HSE predicts that CuFSeSr (P4/nmm) has a calculated minimum direct band gap of 2.42 eV, a density of 5.62 g/cm^3 and a decomposition energy ΔEd (compound minus competing phases) of -32 meV atom⁻¹. Experiment gives CuFSeSr (P4/nmm) a band gap of 2.8 eV (film, UV-vis-NIR optical transmission). r²SCAN+rVV10 predicts that AgBiBr6Na2 (R3) (remark: without LO-TO splitting) has an ω_max(Γ) of 167 1/cm. r²SCAN+rVV10 predicts that N3NaSi2 (Cmc21) has a largest principal effective mass of holes of 4.02 m_0, a splitting between the top two valence bands at the VBM of 0.60 eV, a minimum energy separation to the next conduction band for states near the CBM of 0.56 eV and a closest approach in energy of the top valence band to the next lower band around the VBM of 0.20 eV. Boltzmann equation in PET-MAD, on a structure that the potential relaxed and DFT didn't gives GaKO4Sn (P21/m) (temperature: 300) an off-diagonal share of the lattice thermal conductivity at 300 K in an MLIP-based BTE calculation of 7 %, a relative weight of the four-phonon channel in the scattering of phonons that carry heat, from MLIP-based Boltzmann transport at 300 K of 5 % and a phonon MFP at 50% of cumulative κL at 300 K from the Boltzmann transport equation with an MLIP of 16.4 nm. r²SCAN with spin-orbit coupling predicts that LiPb3Pt2 (R3m) has an average spin splitting at the Fermi level (r2SCAN) of 110 meV. r²SCAN gives Zr5Rh3H (P63/mcm) a ΔHf of -0.64 eV per atom. HSE gives ClLaTe (P4/nmm) a calculated minimum direct band gap of 1.17 eV and a calculated band gap with SOC of 0.85 eV. derived from HSE06 and from r²SCAN's bands with HSE06's correction to the gap (with spin-orbit coupling) gives Al2BaTe4 (I422) (temperature: 300, carriers: electrons, doping: 19) a calculated band gap with SOC of 2.02 eV. anisotropic Eliashberg theory in r²SCAN gives AlSiSr (P-6m2) an anisotropic Eliashberg Tc (r2SCAN) of 5.2 K. Experiment gives AlSiSr (phase not stated) a superconducting temperature of 5.1 K. HSE gives zinc-blende BeS (F-43m) a magnetic moment of 0.00 μ_B/atom. r²SCAN with independent particles and HSE06's gap gives Cd4P2Se (P42/nmc) (gap: HSE06, wavelength: 589, thickness: 500) an independent-particle electronic dielectric constant of 10.27. r²SCAN gives CsCl-type RuTi a flat-surface solar absorptance of 44 %, a −Re(ε)/Im(ε) at a wavelength of 633 nm of 0.00, an optical reflectivity at a wavelength of 633 nm of 59 %, a visible light transmission (VLT) at 10 nm film thickness of 9 %, a polarization contrast in reflectance at 633 nm of 0 points and an Ep,mid/Ep,max of the three principal plasma energies of 1. r²SCAN predicts that B4CrLu (Pbam) has a density of 7.95 g/cm^3, a decomposition energy ΔEd (compound minus competing phases) of -135 meV atom⁻¹, a cohesive energy of 6.16 eV per atom and a Fermi-level density of states of 0.03 per eV per atom. rev-vdW-DF2 gives In2SSe2 (R3m) a cell volume per atom of 26.4 Å^3/atom. HSE predicts that LuCuCd2Se4 (P3m1) has a calculated minimum direct band gap of 1.64 eV. r²SCAN+rVV10 gives perovskite KMgF3 (Pm-3m) a ΔHf of -3.62 eV per atom.